{"formula": "LiAu2", "sg": "Fd-3m", "xc": "PBEsol", "remark": "doubtful", "volume [Å³ per atom]": 18.8}
{"formula": "CV2", "sg": "P-3m1", "case": "+2% biaxial strain in the (11-20) plane", "xc": "GFN1-xTB (tight binding)", "volume [Å³ per atom]": 11.2, "measured": "unstrained CV2 (Pbcn): volume 10.99 Å³/atom (diffraction)"}